[r²SCAN] LuFe10Si2 (Immm): atomic volume = 12.7 Å3/atom
[r²SCAN] Ca2Pd4As3 (P-62m, No. 189): atomic volume = 18.6 Å3/atom
[HSE06] Ag4CdSi2S7 (Cc): atomic volume = 22.1 Å3/atom
[r²SCAN] Ba7GeTa32O88 (P312, No. 149): atomic volume = 13.4 Å3/atom
[r²SCAN+rVV10] Mg2CdSe3 (C2/m): atomic volume = 21.1 Å3/atom
[r²SCAN] Nb4VZnSb2 (I4/mcm, No. 140): atomic volume = 17.6 Å3/atom
[r²SCAN+U] BaY2NiO5 (Immm, No. 71): atomic volume = 13.7 Å3/atom; vs lab value: volume 13.63 Å³/atom (diffraction)
[r²SCAN+rVV10] MgSbF5 (P21/c, No. 14): atomic volume = 13.4 Å3/atom
[r²SCAN] MnPd4 (Cmmm, No. 65): atomic volume = 14.9 Å3/atom
[r²SCAN+D4] Zn8MoP8Se7S16 (Cm, No. 8): atomic volume = 21.2 Å3/atom
[r²SCAN] In3TeS3 (I-43m, No. 217): atomic volume = 24.5 Å3/atom
[r²SCAN] BaAuGa (P213, No. 198): atomic volume = 28.2 Å3/atom
[r²SCAN+rVV10] Bi24PdTe23Se24 (P1, No. 1): atomic volume = 32.3 Å3/atom
[B3LYP] SrMg7Hg8O16 (C2/m, No. 12): atomic volume = 14.6 Å3/atom
[r²SCANh] NaBiSe2 (R-3m, No. 166): atomic volume = 26.8 Å3/atom
[r²SCAN] LaAu3Ge2 (C2/m, No. 12): atomic volume = 20.8 Å3/atom
[r²SCAN] Mg4SiS6 (Cc, No. 9): atomic volume = 21.6 Å3/atom
[r²SCAN+rVV10] Zr2ON2 (C2/m, No. 12): atomic volume = 12.1 Å3/atom
[r²SCAN] CaCu2O2 (I41/amd, No. 141): atomic volume = 13.1 Å3/atom
[r²SCAN] TlSe-type InGaTe2, ISPIN = 1: atomic volume = 31.1 Å3/atom
[r²SCAN] Ni3CuGa (Pnma, No. 62): atomic volume = 11.1 Å3/atom
[r²SCAN] Sm2Co2Cl (R-3m, No. 166): atomic volume = 21.7 Å3/atom
[r²SCAN+rVV10] Sc3SiS2 (C2/m, No. 12): atomic volume = 18.6 Å3/atom
[r²SCAN+rVV10] MgZn4Te5 (P3m1): atomic volume = 29.1 Å3/atom